Computed values

formula & symmetry & system & experiment & functional & calculated smallest direct gap [eV] \\
\hline
SiS$_2$ & P4$_2$/nmc, no. 137 & 2D sheet, 2L & - & HSE06@PBE & 3.121 \\
LaLuO3 & P3m1 & - & LaLuO3 (Pnma): optical gap 5.6 eV (at an unstated temperature, on a single crystal) & HSE06@PBE & 6.073 \\